DFT (PBEsol) gives alpha-Na2MgPb a volume of 28.6 A^3/atom. Experimentally, it has a volume of 28.75 Å³/atom (293 K, diffraction).
r2SCAN meta-GGA predicts that TiInN2 (space group P4/mmm) (on the lattice of HfTiN2) has a calculated energy band gap of 0.00 eV.